First-principles data

PBE+U gives VMg₆O₈ (I4/mmm) a magnetic moment of 0.07 μB/atom.

DFT-PBEsol gives CdHgSSe (P3m1) (-3% biaxial strain in the (0001) plane, other dimensions held) a lowest optical phonon frequency at Γ (imaginary shown as negative) of 21.23 cm-1.

DFT-PBEsol gives AlAg₂Li (Fm3̄m) a cell volume per atom of 15.2 Å³/atom. In experiments on AlAg2Li (Fm-3m), the volume is 15.74 Å³/atom (diffraction).

DFT-PBE gives MoV₂TaO₆ (R3) (uniaxial strain ∥ [0001]: +1%, transverse dimensions constant) an average nearest-neighbor distance ⟨dNN⟩ of 2.014 Å, a shortest Ta–neighbor distance in the first coordination shell of 2.078 Å and a longest Ta bond length in the first coordination shell of 2.153 Å.